Calculated properties

(11-20) NiCu<sub>2</sub>Al surface in P3m1, 5.3 Å slab; MACE-MPA-0 (machine-learned potential); surface energy: 1.42 J/m2
Mg3Sc in Pm-3m, Cd substituting for Mg, 1 in 24; PBE; DOS near E<sub>F</sub> (about ±0.4 eV): 0.843 states/eV per atom
W2SSe3 in P3m1, neutral W vacancy (next to 3 S and 3 Se), 24-atom cell; r²SCAN (remark: doubtful: the moment doesn't fit the electron count, so bands are partly filled on this k-mesh); cell spin magnetic moment: 1.089 μ_B; maximum atom-resolved spin moment: 0.174 μ_B
(11-20) Al<sub>2</sub>AsSb surface in P3m1, 6.3 Å slab; HSE06@PBE; electron affinity: 4.30 eV
indium(III) arsenide, (110)-oriented slab, ca. 11 Å thick, outermost arsenic exchanged for antimony; SCAN; VBM depth below vacuum: 4.57 eV
Pt<sub>5</sub>S<sub>2</sub>Se<sub>8</sub> in P1; GFN1-xTB (tight binding); DOS near E<sub>F</sub> (about ±0.4 eV): 0.295 states/eV per atom
(110) WMo surface in Cmme, 9.0 Å slab; LDA; DOS near E<sub>F</sub> (about ±0.2 eV): 0.800 states/eV per atom
Sn<sub>3</sub>CuO<sub>4</sub> in P4mm, indium replacing copper, on 1 of 4 sublattice sites; r²SCAN (remark: doubtful: it includes the strain energy of another functional's geometry); substitution energy E<sub>sub</sub>: -1.51 eV
Ba<sub>2</sub>SrCdFe<sub>2</sub>O<sub>6</sub> in C2/m; PBE; formation enthalpy: -1.84 eV atom⁻¹
(110) B1 strontia surface, 5.4 Å slab; PBE (remark: doubtful: it includes the strain energy of another functional's geometry); surface energy: 1.29 J/m2
β-silicon nitride, carbon replacing nitrogen (site 1 of 2), on 1 of 24 sublattice sites; PBEsol; cell spin magnetic moment: 1 μ_B; maximum atom-resolved spin moment: 0.364 μ_B
(110) NaCl-type thallium(I) iodide surface, 10.1 Å slab; PBE; electron affinity: 2.81 eV [lab value: TlI (Cmcm): electron affinity 3 eV]
Mg3ZnTe4 in P63mc; PBE; mixing energy relative to MgTe and ZnTe in the P63mc structure: 9.727 meV/atom
calcium zirconium oxide in P3m1, lutetium replacing zirconium, at a (0001) biaxial strain of +2% (ordered structure's axes), site fraction 1/6; LDA; cell parameter a: 3.596 angstrom; unit-cell edge length c: 5.506 angstrom; mean dopant-site bond length (CN = 4): 2.142 angstrom; ΔV<sub>atom</sub>/V<sub>atom</sub>: 0.710 %
(10-10) TiVC<sub>2</sub> surface in R-3m, 3.5 Å slab; PET-OMat-S (machine-learned potential); surface energy: 2.77 J/m2
alpha-titanium nitride iodide in Pmmn, bromine replacing iodine, on 1 of 8 sublattice sites; LDA (remark: doubtful: it includes the strain energy of another functional's geometry); substitution energy E<sub>sub</sub>: -0.54 eV
MgZnO<sub>2</sub> in P3m1; HSE06@PBE; calculated largest gap near E<sub>F</sub>: 3.467 eV; calculated energy of the lowest unoccupied state relative to the highest occupied state: 3.467 eV [lab value: Mg0.5Zn0.5O (alloy): band gap 4.5 eV (film)]
skippenite (Bi<sub>2</sub>Se<sub>2</sub>Te) in R-3m, two-dimensional structure, 3-layer stack; PBE+D3(BJ); electron affinity: 4.79 eV
fergusonite LaNbO4 in C2/c, (010) surface, 5.7 Å film; PBEsol; calculated E<sub>g</sub>: 4.23 eV [lab value: LaNbO4 (C2/c): optical gap 4.35 eV (from a fit that allows for excitons, at an unstated temperature, by diffuse reflectance, on a powder)]
NiCuAl in Imm2; LDA; calculated E<sub>g</sub>: 0.00 eV
InGa2N3 in Imm2, (010) surface, 10.0 Å film; MACE-MPA-0 (machine-learned potential); surface energy: 1.46 J/m2
ScGaO<sub>3</sub> in R32; MACE-MPA-0+D3(BJ) (machine-learned potential); VRH shear modulus G: 79.46 GPa; E<sub>Hill</sub>: 208.6 GPa; elastic constant C<sub>11</sub>: 315.8 GPa; elastic constant C<sub>12</sub>: 147.7 GPa; elastic constant C<sub>13</sub>: 120.2 GPa; elastic constant C<sub>33</sub>: 270.2 GPa
(110) zinc-blende SnGe surface, 10.8 Å thick hydrogen-passivated film; PBEsol; surface energy referenced to the bulk and molecular H<sub>2</sub>: 0.434 J/m2
(11-20) TiSiC<sub>2</sub> surface in P6<sub>3</sub>mc, 8.0 Å slab; HSE06; calculated minimum direct energy gap: 1.687 eV